{"compound": "rhombohedral NaYS2", "space_group": "R-3m", "method": "SevenNet-0 (machine-learned potential)", "volume [Å³ per atom]": 23.1, "expt.": "volume 22.49 Å³/atom (302 K, diffraction)"}
{"compound": "orthorhombic TiTa", "space_group": "Cmmm", "method": "GGA-PBE", "volume [Å³ per atom]": 17.7}